We ran derived from a Pourbaix diagram (r2SCAN, with tabulated energies of ions and oxides) on Mg5Ta3N8 in R-3m and found that its largest thermodynamic driving force for aqueous decomposition at pH 1 over the −0.5 to 0 V potential window, normalized per N atom is 3.394 eV.